Relaxed structures from a DFT study of Cu on Hf's site in HfZrO4 (Cmmm)

They can include metastable forms and reference structures, such as a clean host or a free molecule. Learned potentials proposed many of the starting structures, and made any amorphous part.

A periodic cell (CuHf11O48Zr12, charge +3), relaxed in HSE06 with forces of up to 0.24 eV/Å left:
72
Lattice="6.855 -6.8707 0 -6.855 -6.8707 0 0 0 -9.7154" pbc="T T T"
O -1.348 -10.332 -9.682
O -2.133 -6.858 -9.711
O -5.402 -6.237 -9.145
O 0.444 -12.572 -8.432
O -0.131 -1.264 -8.236
Zr -0.005 -10.092 -8.119
O -3.46 -8.951 -8.128
O 3.404 -8.992 -8.1
O -0.012 -8.122 -8.105
Zr 3.435 -6.881 -8.093
O -0.02 -5.536 -8.09
O -3.429 -4.792 -8.11
O 3.405 -4.761 -8.097
Zr -0.032 -3.426 -8.129
Zr -3.255 -6.881 -7.983
O -1.338 -10.371 -6.53
O 1.311 -10.387 -6.53
Hf 3.412 -10.309 -6.482
O -4.766 -6.91 -6.501
O 2.124 -6.873 -6.486
O 4.831 -6.835 -6.508
O -1.349 -3.396 -6.477
O 1.307 -3.353 -6.501
Hf 3.404 -3.442 -6.487
O -2.056 -6.869 -6.433
Hf 0.073 -6.829 -6.445
Hf 0.019 -0.19 -6.392
O 0.035 -12.503 -4.89
Zr -0.018 -10.374 -4.875
O -3.417 -8.976 -4.87
O 3.389 -8.991 -4.867
O 0.049 -8.232 -4.894
Zr -3.515 -6.872 -4.865
Zr 3.491 -6.87 -4.87
O -3.436 -4.772 -4.867
O 3.389 -4.753 -4.863
Zr -0.019 -3.489 -4.85
O 0.054 -5.569 -4.838
O 0.025 -1.351 -4.81
Hf 0.096 -6.954 -3.272
O -2.027 -6.887 -3.319
O 2.133 -6.891 -3.254
O 4.809 -6.897 -3.251
O -1.347 -10.354 -3.244
O 1.297 -10.398 -3.219
Hf 3.4 -10.313 -3.245
Hf -6.825 -6.862 -3.185
O -4.732 -6.866 -3.186
O -1.357 -3.426 -3.236
O 1.316 -3.385 -3.223
Hf 3.405 -3.425 -3.246
Zr -3.186 -6.869 -1.766
Zr 3.453 -6.872 -1.651
O -0.014 -5.57 -1.665
Zr -0.036 -10.295 -1.597
O 3.415 -8.993 -1.632
O -3.445 -8.942 -1.595
O -0.043 -8.202 -1.606
O -3.459 -4.803 -1.609
O 3.42 -4.753 -1.639
Zr -0.021 -3.477 -1.617
O -0.132 -12.539 -1.5
O 0.065 -1.275 -1.503
Cu 6.638 -6.947 -0.071
O 1.316 -10.26 -0.007
Hf 3.412 -10.305 -0.014
O 2.107 -6.858 -0.015
O 4.791 -6.875 -0.008
Hf 0.041 -6.789 -0.022
O -1.361 -3.471 -0.024
O 1.316 -3.475 -0.005
Hf 3.401 -3.456 -0.006

A periodic cell (CuHf11O48Zr12, charge +2, atomic moments summing to 1 μB), relaxed in HSE06 with forces of up to 0.36 eV/Å left:
72
Lattice="6.855 -6.8707 0 -6.855 -6.8707 0 0 0 -9.7154" pbc="T T T"
O -1.346 -10.336 -9.678
O -2.156 -6.857 -9.707
O -5.339 -6.259 -9.057
O 0.515 -12.604 -8.391
O -0.098 -1.305 -8.158
Zr 0.004 -10.082 -8.12
O 3.407 -8.983 -8.093
O -3.458 -8.943 -8.126
O -0.03 -8.127 -8.101
Zr 3.428 -6.872 -8.107
O -0.033 -5.538 -8.095
O -3.396 -4.769 -8.1
O 3.407 -4.756 -8.099
Zr -0.026 -3.391 -8.118
Zr -3.259 -6.861 -7.966
O -1.336 -10.367 -6.537
O 1.322 -10.353 -6.525
Hf 3.421 -10.302 -6.478
O -4.759 -6.914 -6.482
O 2.12 -6.865 -6.481
O 4.822 -6.826 -6.515
O -1.349 -3.431 -6.465
O 1.318 -3.4 -6.489
Hf 3.404 -3.438 -6.488
O -2.057 -6.853 -6.417
Hf 0.071 -6.81 -6.449
Hf 0.018 -0.203 -6.403
O 0.035 -12.483 -4.894
Zr -0.015 -10.366 -4.883
O -3.426 -8.977 -4.869
O 3.415 -8.984 -4.863
O 0.038 -8.226 -4.904
Zr -3.521 -6.87 -4.865
Zr 3.493 -6.864 -4.872
O -3.462 -4.764 -4.86
O 3.415 -4.749 -4.866
O 0.046 -5.575 -4.831
Zr -0.016 -3.497 -4.844
O 0.021 -1.364 -4.825
O -1.347 -10.318 -3.254
Hf 0.089 -6.979 -3.261
O -2.037 -6.887 -3.317
O 2.123 -6.894 -3.265
Hf 0.019 -13.708 -3.179
O 1.306 -10.35 -3.234
Hf 3.403 -10.304 -3.24
O -4.728 -6.868 -3.186
O 4.792 -6.88 -3.247
O -1.362 -3.457 -3.241
O 1.329 -3.421 -3.231
Hf 3.411 -3.428 -3.248
Zr -3.193 -6.867 -1.765
O -0.028 -5.578 -1.666
O -0.082 -12.47 -1.586
Zr -0.031 -10.36 -1.603
O 3.419 -8.989 -1.629
O -3.453 -8.939 -1.595
O -0.05 -8.204 -1.599
Zr 3.436 -6.867 -1.647
O -3.471 -4.799 -1.6
O 3.43 -4.747 -1.634
Zr -0.013 -3.461 -1.624
O 0.021 -1.335 -1.604
Cu 6.572 -7.028 -0.148
O 1.327 -10.27 0.001
Hf 3.425 -10.294 -0.006
O 2.079 -6.853 -0.015
O 4.737 -6.884 -0.013
Hf 0.027 -6.789 -0.032
O -1.356 -3.456 -0.024
O 1.325 -3.472 -0.007
Hf 3.407 -3.449 -0.002

A periodic cell (CuHf11O48Zr12, charge +1), relaxed in HSE06 with forces of up to 0.14 eV/Å left:
72
Lattice="6.855 -6.8707 0 -6.855 -6.8707 0 0 0 -9.7154" pbc="T T T"
O 1.346 -10.295 -9.714
O -4.888 -6.881 -9.712
O 2.138 -6.881 -9.714
O 1.346 -3.463 -9.713
O 0.003 -12.501 -8.21
O 0 -1.262 -8.207
Zr 0.006 -10.306 -8.119
O -3.425 -8.992 -8.094
O 3.438 -8.99 -8.096
O 0.003 -8.205 -8.099
Zr -3.458 -6.88 -8.082
Zr 3.475 -6.88 -8.084
O 0.003 -5.557 -8.099
O -3.425 -4.769 -8.095
O 3.437 -4.769 -8.096
Zr 0.006 -3.453 -8.119
O -1.326 -10.369 -6.491
O 1.336 -10.362 -6.491
O -4.775 -6.88 -6.468
O -2.092 -6.88 -6.496
Hf 0.007 -6.88 -6.473
O 2.103 -6.88 -6.497
O 4.787 -6.879 -6.466
Hf -3.421 -3.444 -6.482
O -1.326 -3.393 -6.49
O 1.337 -3.4 -6.491
Hf 3.434 -3.446 -6.481
Hf 0.006 -0.01 -6.494
O 0.006 -12.45 -4.857
Zr 0.004 -10.336 -4.857
O -3.389 -8.994 -4.859
O 3.4 -8.994 -4.857
O 0.005 -8.206 -4.858
Zr -3.411 -6.88 -4.856
Zr 3.421 -6.88 -4.859
O 0.005 -5.556 -4.858
O -3.389 -4.766 -4.859
O 3.399 -4.767 -4.856
Zr 0.004 -3.426 -4.858
O 0.005 -1.311 -4.858
O -1.327 -10.364 -3.223
O 1.336 -10.367 -3.225
O -4.776 -6.88 -3.25
O -2.093 -6.88 -3.217
Hf 0.004 -6.881 -3.242
O 2.102 -6.88 -3.219
O 4.786 -6.88 -3.246
Hf -3.424 -3.445 -3.233
O -1.326 -3.398 -3.223
O 1.335 -3.394 -3.225
Hf 3.431 -3.444 -3.234
Hf 0.004 -0.01 -3.222
Zr 0.005 -10.305 -1.597
O -3.427 -8.991 -1.619
O 3.435 -8.992 -1.62
O 0.007 -8.204 -1.616
Zr -3.464 -6.88 -1.632
Zr 3.47 -6.88 -1.631
O 0.007 -5.557 -1.616
O -3.427 -4.77 -1.618
O 3.434 -4.768 -1.62
Zr 0.004 -3.453 -1.595
O 0.012 -12.5 -1.506
O 0.012 -1.261 -1.507
O -1.336 -10.297 -0.002
O -2.128 -6.881 -0.001
Hf 0.005 -6.879 0.001
O 4.899 -6.879 -0.003
O -1.336 -3.464 -0.001
Hf -3.422 -3.444 0.001
Hf 3.433 -3.444 0
Cu 0.009 -0.009 0

A periodic cell (CuHf11O48Zr12, atomic moments summing to 1 μB), relaxed in HSE06:
72
Lattice="6.855 -6.8707 0 -6.855 -6.8707 0 0 0 -9.7154" pbc="T T T"
O 1.342 -10.294 -9.714
O -4.787 -6.872 -9.71
O 2.098 -6.872 -9.714
O 1.342 -3.451 -9.714
O -0.01 -12.476 -8.191
O -0.01 -1.269 -8.188
Zr 0.004 -10.314 -8.116
O -3.42 -8.991 -8.093
O 3.424 -8.989 -8.095
O -0.002 -8.201 -8.096
Zr -3.466 -6.872 -8.11
Zr 3.479 -6.872 -8.112
O -0.002 -5.543 -8.097
O -3.42 -4.753 -8.093
O 3.424 -4.755 -8.095
Zr 0.004 -3.429 -8.115
O -1.331 -10.355 -6.489
O 1.335 -10.347 -6.489
O -4.778 -6.872 -6.474
O -2.086 -6.872 -6.482
Hf 0.004 -6.872 -6.475
O 2.091 -6.872 -6.484
O 4.779 -6.871 -6.47
Hf -3.425 -3.435 -6.481
O -1.331 -3.39 -6.489
O 1.335 -3.398 -6.489
Hf 3.43 -3.439 -6.481
Hf 0.002 -0.002 -6.508
O 0.001 -12.435 -4.858
Zr 0.001 -10.331 -4.858
O -3.403 -8.989 -4.86
O 3.405 -8.989 -4.857
O 0.001 -8.203 -4.858
Zr -3.408 -6.872 -4.857
Zr 3.409 -6.872 -4.858
O 0.001 -5.541 -4.858
O -3.403 -4.755 -4.859
O 3.405 -4.755 -4.856
Zr 0.001 -3.413 -4.858
O 0.001 -1.308 -4.858
O 1.333 -10.354 -3.228
O -1.334 -10.346 -3.228
O -4.778 -6.873 -3.246
O -2.089 -6.872 -3.232
Hf -0.002 -6.872 -3.24
O 2.088 -6.872 -3.234
O 4.779 -6.872 -3.242
Hf -3.428 -3.438 -3.235
O -1.334 -3.396 -3.227
O 1.333 -3.389 -3.227
Hf 3.427 -3.435 -3.235
Hf -0.001 -0.001 -3.208
Zr -0.003 -10.315 -1.601
O -3.423 -8.989 -1.621
O 3.422 -8.991 -1.623
O 0.003 -8.201 -1.619
Zr -3.477 -6.872 -1.604
Zr 3.468 -6.872 -1.606
O 0.003 -5.543 -1.619
O -3.423 -4.755 -1.621
O 3.422 -4.753 -1.623
Zr -0.003 -3.429 -1.601
O 0.011 -12.475 -1.528
O 0.012 -1.268 -1.525
O -1.34 -10.294 -0.002
O -2.096 -6.872 -0.002
Hf 0.001 -6.872 0
O 4.788 -6.872 -0.006
O -1.34 -3.451 -0.002
Hf -3.427 -3.437 0
Hf 3.428 -3.437 -0.001
Cu 0.001 -0.001 -0.001

A periodic cell (CuHf11O48Zr12, charge -1, atomic moments summing to 1.9 μB), relaxed in HSE06:
72
Lattice="6.855 -6.8707 0 -6.855 -6.8707 0 0 0 -9.7154" pbc="T T T"
O 0 -12.421 -8.104
Zr 0 -10.346 -8.106
O -3.435 -8.99 -8.095
O 3.437 -8.99 -8.095
O 0.001 -8.197 -8.1
Zr -3.486 -6.872 -8.116
Zr 3.489 -6.872 -8.116
O 0 -5.546 -8.099
O -3.435 -4.754 -8.094
O 3.437 -4.754 -8.094
Zr 0.001 -3.395 -8.108
O 0 -1.32 -8.109
O -1.343 -10.313 -6.478
O 1.345 -10.312 -6.479
O -4.768 -6.874 -6.466
O -2.092 -6.872 -6.49
Hf 0.001 -6.872 -6.491
O 2.095 -6.872 -6.49
O 4.769 -6.874 -6.465
Hf -3.426 -3.436 -6.479
O -1.341 -3.429 -6.478
O 1.343 -3.429 -6.479
Hf 3.428 -3.436 -6.479
Hf 0.001 -0.002 -6.518
O 0.001 -12.419 -4.86
Zr 0.001 -10.324 -4.86
O -3.419 -8.988 -4.858
O 3.421 -8.988 -4.857
O 0.001 -8.193 -4.857
Zr -3.401 -6.872 -4.859
Zr 3.402 -6.872 -4.858
O 0.001 -5.551 -4.859
O -3.419 -4.756 -4.859
O 3.421 -4.756 -4.859
Zr 0.001 -3.42 -4.857
O 0.001 -1.325 -4.857
O -4.767 -6.87 -3.251
O 4.769 -6.87 -3.25
O -1.341 -10.314 -3.238
O 1.343 -10.315 -3.238
O -2.093 -6.872 -3.226
Hf 0.001 -6.872 -3.225
O 2.094 -6.872 -3.226
Hf -3.427 -3.437 -3.237
O -1.343 -3.432 -3.237
O 1.344 -3.431 -3.238
Hf 3.428 -3.437 -3.237
Hf 0.001 -0.001 -3.197
O 0.002 -12.424 -1.608
Zr 0.001 -10.349 -1.608
O -3.436 -8.99 -1.622
O 3.437 -8.99 -1.622
O 0.001 -8.198 -1.617
Zr -3.487 -6.872 -1.599
Zr 3.488 -6.872 -1.6
O 0.001 -5.547 -1.616
O -3.436 -4.754 -1.621
O 3.437 -4.754 -1.621
Zr 0.001 -3.397 -1.609
O 0.002 -1.323 -1.612
O -1.345 -10.294 0
O 1.347 -10.294 0
O -4.811 -6.872 0.001
O -2.11 -6.872 -0.001
Hf 0.001 -6.872 0
O 2.111 -6.872 0
O 4.813 -6.872 -0.001
Hf -3.427 -3.437 0
O -1.345 -3.45 -0.001
O 1.347 -3.45 0
Hf 3.428 -3.437 0
Cu 0.001 -0.001 0

A periodic cell (CuHf11O48Zr12, charge -2, atomic moments summing to 1 μB), relaxed in HSE06 with forces of up to 0.18 eV/Å left:
72
Lattice="6.855 -6.8707 0 -6.855 -6.8707 0 0 0 -9.7154" pbc="T T T"
O -1.341 -10.296 -9.711
O 1.354 -10.296 -9.711
Cu -6.844 -6.877 -9.713
Zr 0.006 -10.329 -8.084
O -3.433 -8.99 -8.103
O 3.447 -8.99 -8.103
O 0.006 -8.17 -8.095
Zr -3.489 -6.869 -8.124
Zr 3.505 -6.869 -8.125
O 0.006 -5.531 -8.104
O -3.439 -4.75 -8.089
O 3.453 -4.75 -8.089
Zr 0.007 -3.353 -8.113
O 0.007 -1.306 -8.107
O 0.005 -12.291 -7.88
Hf -3.418 -10.294 -6.479
Hf 3.43 -10.295 -6.478
O -1.354 -10.23 -6.452
O 1.366 -10.23 -6.453
Hf -6.847 -6.868 -6.519
O -4.751 -6.899 -6.463
O -2.085 -6.87 -6.489
Hf 0.007 -6.857 -6.494
O 2.098 -6.87 -6.488
O 4.765 -6.899 -6.463
O -1.339 -3.432 -6.484
O 1.351 -3.434 -6.483
O 0.007 -12.407 -4.863
Zr 0.006 -10.328 -4.86
O 0.006 -8.19 -4.856
Zr -3.393 -6.875 -4.859
Zr 3.405 -6.874 -4.859
O 0.006 -5.558 -4.861
O -3.434 -4.759 -4.874
O 3.448 -4.759 -4.874
Zr 0.006 -3.421 -4.859
O 0.006 -1.342 -4.855
O -3.434 -8.99 -4.844
O 3.448 -8.99 -4.844
O -4.751 -6.85 -3.255
O 4.764 -6.849 -3.254
O -1.353 -3.519 -3.265
O 1.365 -3.519 -3.266
O -1.338 -10.316 -3.235
O 1.351 -10.316 -3.236
O -2.086 -6.878 -3.228
Hf 0.006 -6.892 -3.223
O 2.098 -6.879 -3.23
Hf -3.417 -3.455 -3.24
Hf 3.43 -3.455 -3.24
Hf 0.006 -0.011 -3.199
O 0.007 -1.458 -1.839
O 0.008 -12.443 -1.612
Zr 0.007 -10.397 -1.605
O -3.44 -9 -1.629
O 3.453 -9 -1.629
O 0.007 -8.218 -1.615
Zr -3.492 -6.88 -1.593
Zr 3.503 -6.88 -1.592
O 0.007 -5.579 -1.623
O -3.435 -4.759 -1.615
O 3.447 -4.759 -1.615
Zr 0.007 -3.419 -1.632
Hf -3.421 -10.309 -0.001
O -4.773 -6.875 0
O -2.097 -6.875 -0.002
Hf 0.007 -6.874 -0.002
O 2.109 -6.875 -0.001
O 4.787 -6.875 -0.002
O -1.341 -3.453 -0.007
O 1.354 -3.454 -0.007
Hf -3.421 -3.439 -0.001

A periodic cell (CuHf11O48Zr12, charge -3), relaxed in HSE06 with forces of up to 0.14 eV/Å left:
72
Lattice="6.855 -6.8707 0 -6.855 -6.8707 0 0 0 -9.7154" pbc="T T T"
Zr 0.001 -10.342 -8.094
O -3.448 -8.995 -8.093
O 3.45 -8.995 -8.094
O 0.001 -8.181 -8.093
Zr -3.482 -6.873 -8.13
Zr 3.483 -6.873 -8.124
O 0.001 -5.568 -8.093
O -3.446 -4.75 -8.093
O 3.448 -4.749 -8.094
Zr 0.001 -3.4 -8.094
O 0 -12.296 -7.885
O 0.001 -1.455 -7.871
O -1.358 -10.237 -6.458
O 1.36 -10.237 -6.458
O -4.749 -6.871 -6.465
O -2.084 -6.873 -6.472
Hf 0.001 -6.872 -6.486
O 2.085 -6.873 -6.471
O 4.752 -6.871 -6.464
O -1.359 -3.514 -6.457
O 1.361 -3.514 -6.457
Hf -3.426 -3.437 -6.475
Hf 3.427 -3.438 -6.474
Hf 0.001 -0.003 -6.516
O 0.002 -12.391 -4.859
Zr 0.001 -10.325 -4.857
O -3.462 -8.988 -4.858
O 3.464 -8.988 -4.858
O 0 -8.189 -4.858
Zr -3.397 -6.873 -4.858
Zr 3.399 -6.873 -4.858
O 0 -5.559 -4.858
O -3.463 -4.758 -4.858
O 3.464 -4.758 -4.858
Zr 0.001 -3.421 -4.858
O 0.002 -1.354 -4.858
O -1.359 -10.237 -3.257
O 1.36 -10.237 -3.257
O -4.749 -6.871 -3.251
O 4.752 -6.87 -3.252
O -1.359 -3.514 -3.26
O 1.361 -3.514 -3.259
O -2.084 -6.873 -3.244
Hf 0.001 -6.873 -3.23
O 2.085 -6.873 -3.245
Hf -3.425 -3.437 -3.241
Hf 3.427 -3.438 -3.241
Hf 0.001 -0.003 -3.201
O 0.001 -12.297 -1.831
O 0.001 -1.456 -1.846
Zr 0.001 -10.343 -1.622
O -3.448 -8.995 -1.623
O 3.449 -8.996 -1.622
O 0.001 -8.181 -1.623
Zr -3.482 -6.873 -1.588
Zr 3.484 -6.873 -1.59
O 0.001 -5.568 -1.623
O -3.446 -4.75 -1.622
O 3.448 -4.75 -1.622
Zr 0.001 -3.401 -1.622
Cu -0.001 -13.666 -0.003
O -1.351 -10.287 0
O 1.353 -10.287 -0.001
O -4.693 -6.868 -0.001
O -2.077 -6.874 0
Hf 0.002 -6.873 0
O 2.081 -6.874 0
O 4.691 -6.868 0
O -1.35 -3.457 0
O 1.352 -3.458 0
Hf -3.426 -3.438 0
Hf 3.427 -3.436 0

A periodic cell (CuHf11O48Zr12, charge +1, atomic moments summing to 1.8 μB), relaxed in HSE06 with forces of up to 0.16 eV/Å left:
72
Lattice="6.855 -6.8707 0 -6.855 -6.8707 0 0 0 -9.7154" pbc="T T T"
Hf -3.406 -10.299 -9.714
O 1.367 -10.292 -9.714
O -4.781 -6.88 -9.714
Hf -0.042 -6.882 -9.714
O 0.028 -12.49 -8.208
O 0.029 -1.267 -8.214
Zr 0.023 -10.317 -8.115
O -3.414 -9.001 -8.088
O 3.46 -8.968 -8.118
O 0.005 -8.205 -8.093
Zr -3.47 -6.881 -8.091
O 0.005 -5.554 -8.093
O -3.412 -4.76 -8.087
O 3.458 -4.794 -8.117
Zr 0.024 -3.445 -8.114
Zr 3.304 -6.881 -8.027
O -1.313 -10.373 -6.494
Hf -3.402 -10.319 -6.479
O 1.359 -10.339 -6.487
O -4.789 -6.882 -6.469
O -2.109 -6.88 -6.482
Hf -0.052 -6.882 -6.463
O 4.753 -6.882 -6.497
Hf 6.842 -6.879 -6.518
Hf -3.402 -3.439 -6.478
O -1.312 -3.384 -6.494
O 1.359 -3.419 -6.485
O 2.061 -6.88 -6.444
O -0.013 -12.447 -4.859
Zr 0.02 -10.343 -4.86
O -3.386 -9.006 -4.857
O 3.429 -8.987 -4.856
O -0.031 -8.211 -4.857
Zr -3.442 -6.88 -4.861
Zr 3.476 -6.88 -4.859
O -0.031 -5.549 -4.858
O -3.386 -4.755 -4.859
O 3.43 -4.773 -4.858
Zr 0.02 -3.417 -4.856
O -0.014 -1.313 -4.855
Hf -0.053 -6.878 -3.254
O 2.061 -6.88 -3.272
O -1.311 -10.374 -3.221
Hf -3.402 -10.32 -3.237
O 1.357 -10.342 -3.228
O -4.787 -6.878 -3.249
O -2.113 -6.88 -3.233
O 4.752 -6.879 -3.217
Hf 6.843 -6.882 -3.195
Hf -3.402 -3.442 -3.237
O -1.314 -3.389 -3.221
O 1.359 -3.42 -3.229
Zr 3.305 -6.88 -1.687
Zr 0.023 -10.316 -1.596
O -3.414 -9.002 -1.628
O 3.46 -8.968 -1.598
O 0.004 -8.205 -1.623
Zr -3.471 -6.88 -1.622
O 0.004 -5.556 -1.622
O -3.413 -4.76 -1.627
O 3.459 -4.793 -1.596
Zr 0.023 -3.444 -1.602
O 0.036 -12.493 -1.502
O 0.036 -1.271 -1.507
O -1.322 -10.294 0
Cu -6.746 -6.88 0
O -2.117 -6.881 0
O 2.08 -6.88 0.001
O 4.85 -6.88 -0.001
Hf -3.405 -3.461 0.001
O -1.319 -3.467 -0.001
O 1.364 -3.467 0

A periodic cell (CuHf11O48Zr12, charge +3), relaxed in DD-RSH-CAM with forces of up to 0.13 eV/Å left:
72
Lattice="6.855 -6.8707 0 -6.855 -6.8707 0 0 0 -9.7154" pbc="T T T"
O -1.359 -10.405 -9.69
O -2.183 -6.864 -9.687
O 4.718 -6.744 -9.71
O -4.93 -5.714 -8.727
O -0.098 -1.213 -8.346
O -3.835 -4.929 -8.188
Zr -0.057 -3.398 -8.161
O 0.691 -12.355 -8.131
Zr -0.013 -10.13 -8.11
O -3.475 -9.025 -8.134
O 3.419 -9.025 -8.12
O -0.109 -8.131 -8.112
Zr 3.467 -6.866 -8.11
O -0.005 -5.536 -8.112
O 3.384 -4.776 -8.097
Zr -3.202 -7.08 -7.943
O -1.362 -10.415 -6.551
O 1.304 -10.206 -6.463
O -4.715 -7.031 -6.465
O 2.152 -6.887 -6.452
O 4.852 -6.825 -6.524
O -1.43 -3.46 -6.549
Hf 3.36 -3.501 -6.473
O 1.267 -3.405 -6.524
Hf 0.057 -0.138 -6.452
Hf 3.347 -10.169 -6.388
O -2.039 -6.812 -6.414
Hf 0.11 -6.829 -6.449
O 0.105 -12.505 -4.89
Zr -0.057 -10.375 -4.865
O -3.424 -8.98 -4.876
O 0.003 -8.229 -4.877
Zr -3.489 -6.863 -4.853
Zr 3.526 -6.824 -4.858
O 0.049 -5.578 -4.854
O -3.49 -4.742 -4.883
O 3.405 -4.75 -4.858
Zr -0.072 -3.5 -4.886
O 0.005 -1.363 -4.876
O 3.425 -8.966 -4.845
Hf 0.116 -6.968 -3.265
O -2.02 -6.915 -3.304
O 2.156 -6.874 -3.276
O -1.391 -3.498 -3.268
O 1.279 -3.439 -3.283
Hf 3.374 -3.384 -3.254
O -1.373 -10.396 -3.243
O 1.279 -10.363 -3.225
Hf 3.374 -10.358 -3.243
Hf -6.793 -6.927 -3.191
O -4.685 -6.87 -3.178
O 4.836 -6.894 -3.247
Zr -3.172 -6.876 -1.758
O 3.422 -8.968 -1.676
O -0.061 -5.602 -1.66
O 3.38 -4.742 -1.675
Zr -0.027 -3.484 -1.654
Zr -0.058 -10.336 -1.596
O -3.435 -8.953 -1.578
O -0.036 -8.23 -1.6
Zr 3.471 -6.817 -1.643
O -3.46 -4.782 -1.597
O 0.162 -1.384 -1.602
O -0.039 -12.633 -1.491
Cu 6.581 -7.033 -0.194
Hf 3.383 -10.182 -0.111
O 1.312 -10.197 -0.022
O 2.098 -6.895 -0.014
Hf 0.059 -6.808 -0.019
O -1.408 -3.512 -0.02
O 1.304 -3.518 -0.02
Hf 3.383 -3.517 -0.026

A periodic cell (CuHf11O48Zr12, charge +2, atomic moments summing to 1.1 μB), relaxed in DD-RSH-CAM with forces of up to 0.18 eV/Å left:
72
Lattice="6.855 -6.8707 0 -6.855 -6.8707 0 0 0 -9.7154" pbc="T T T"
O -1.356 -10.383 -9.701
O -2.168 -6.853 -9.699
O -5.394 -6.275 -9
O 0.471 -12.576 -8.369
O -0.112 -1.276 -8.169
Zr -0.021 -10.077 -8.133
O 3.419 -8.973 -8.111
O -3.437 -8.936 -8.134
O -0.086 -8.117 -8.123
Zr 3.447 -6.856 -8.111
O -0.002 -5.53 -8.095
O -3.419 -4.765 -8.101
O 3.392 -4.745 -8.108
Zr -0.036 -3.373 -8.116
Zr -3.244 -6.838 -7.949
O -1.347 -10.403 -6.559
O 1.297 -10.308 -6.548
Hf 3.41 -10.288 -6.48
O -4.736 -6.93 -6.46
O 2.142 -6.88 -6.475
Hf 0.095 -6.814 -6.452
O 4.837 -6.788 -6.514
O -1.354 -3.414 -6.456
O 1.309 -3.386 -6.485
Hf 3.396 -3.431 -6.49
O -2.046 -6.788 -6.41
Hf 0.026 -0.207 -6.39
O 0.096 -12.501 -4.873
Zr -0.02 -10.379 -4.894
O -3.417 -8.969 -4.865
O 3.423 -8.976 -4.861
O 0.016 -8.23 -4.89
Zr -3.495 -6.859 -4.852
Zr 3.509 -6.858 -4.873
O -3.465 -4.757 -4.861
O 3.405 -4.747 -4.865
O 0.097 -5.593 -4.845
Zr -0.021 -3.512 -4.849
O 0.007 -1.369 -4.834
O -1.355 -10.382 -3.274
O 1.293 -10.34 -3.252
Hf 0.118 -6.986 -3.258
O -1.998 -6.887 -3.312
O 2.15 -6.884 -3.274
O 4.812 -6.906 -3.259
O -1.37 -3.508 -3.26
Hf 3.402 -3.429 -3.252
Hf 3.395 -10.299 -3.244
Hf -6.818 -6.856 -3.173
O -4.692 -6.873 -3.157
O 1.308 -3.413 -3.237
Zr -3.153 -6.868 -1.766
O -0.03 -5.58 -1.676
O -0.095 -12.507 -1.567
Zr -0.045 -10.375 -1.619
O 3.42 -8.986 -1.619
O -3.426 -8.942 -1.588
O -0.021 -8.211 -1.586
Zr 3.451 -6.861 -1.646
O -3.449 -4.796 -1.591
O 3.41 -4.749 -1.639
Zr -0.036 -3.473 -1.625
O -0.009 -1.348 -1.584
Cu 6.546 -7.02 -0.168
O 1.299 -10.284 -0.005
Hf 3.412 -10.297 -0.006
O 4.719 -6.881 -0.017
Hf 0.045 -6.774 -0.03
O 2.084 -6.817 -0.011
O -1.364 -3.51 -0.011
O 1.297 -3.452 -0.009
Hf 3.393 -3.443 -0.005

A periodic cell (CuHf11O48Zr12, charge +1), relaxed in DD-RSH-CAM with forces of up to 0.14 eV/Å left:
72
Lattice="6.855 -6.8707 0 -6.855 -6.8707 0 0 0 -9.7154" pbc="T T T"
O 1.329 -10.287 -9.714
O -4.917 -6.877 -9.71
O 2.159 -6.874 -9.714
O 0.014 -12.52 -8.198
O 0.005 -1.273 -8.196
Zr 0.003 -10.31 -8.115
O -3.429 -8.984 -8.109
O 3.433 -8.982 -8.108
O 0.001 -8.21 -8.111
Zr -3.475 -6.874 -8.083
Zr 3.492 -6.874 -8.087
O 0 -5.553 -8.109
O -3.432 -4.764 -8.105
O 3.436 -4.767 -8.105
Zr 0.003 -3.459 -8.116
O -1.332 -10.377 -6.486
O 1.331 -10.372 -6.484
O -4.769 -6.894 -6.45
O -2.1 -6.877 -6.502
Hf 0.007 -6.88 -6.476
O 2.115 -6.874 -6.5
O 4.785 -6.889 -6.451
Hf -3.427 -3.436 -6.479
O -1.329 -3.386 -6.483
O 1.328 -3.39 -6.482
Hf 3.426 -3.438 -6.48
Hf 0.008 -0.018 -6.483
O 0.007 -12.441 -4.858
Zr -0.002 -10.34 -4.858
O -3.395 -8.99 -4.858
O 3.401 -8.986 -4.856
O 0.001 -8.203 -4.857
Zr -3.404 -6.876 -4.858
Zr 3.421 -6.874 -4.856
O 0.001 -5.556 -4.858
O -3.401 -4.761 -4.858
O 3.406 -4.761 -4.856
Zr -0.002 -3.425 -4.856
O 0.004 -1.326 -4.858
O -4.765 -6.894 -3.27
O 4.79 -6.89 -3.259
O -1.328 -10.372 -3.227
O 1.333 -10.376 -3.234
O -2.102 -6.877 -3.212
Hf 0.005 -6.878 -3.238
O 2.113 -6.874 -3.216
Hf -3.426 -3.439 -3.236
O -1.326 -3.391 -3.228
O 1.333 -3.381 -3.234
Hf 3.428 -3.436 -3.234
Hf 0.011 -0.017 -3.233
Zr 0.006 -10.308 -1.599
O -3.431 -8.983 -1.604
O 3.43 -8.983 -1.608
O 0.002 -8.21 -1.604
Zr -3.481 -6.874 -1.63
Zr 3.485 -6.874 -1.63
O 0.002 -5.551 -1.606
O -3.435 -4.765 -1.609
O 3.435 -4.766 -1.611
Zr 0.005 -3.457 -1.6
O 0.06 -12.517 -1.518
O 0.036 -1.268 -1.519
O -1.321 -10.307 -0.001
O -2.152 -6.873 -0.001
Hf 0.003 -6.878 0
O 4.933 -6.875 -0.006
O -1.327 -3.47 -0.002
O 1.334 -3.485 0.001
Hf -3.426 -3.438 0
Hf 3.43 -3.442 0
Cu 0.019 -0.027 -0.001
